According to r²SCAN, Ca3S2O11Te in No. 1 has a volume of 16.3 Å3/atom. In experiments on CaGeO3 (Pnma), the volume is 10.32 Å³/atom (diffraction). According to r²SCAN, CaGeO3 in No. 15 has a volume of 13.4 Å3/atom. At the r²SCAN level, Zr3Y2Si4 in No. 14 shows a volume of 20.2 Å3/atom. According to r²SCAN, NdMnCo3B in P6/mmm has a volume of 13.4 Å3/atom.